Ba4Ir3O10 (P21/c): theory against experiment

Volume: calculated: r²SCAN 15 Å³/atom | experiment: 15.01 Å³/atom (diffraction)
Curie-Weiss temperature: calculated: r²SCAN 73 K | experiment: -766 K (single crystal, along a, fit 100-350 K)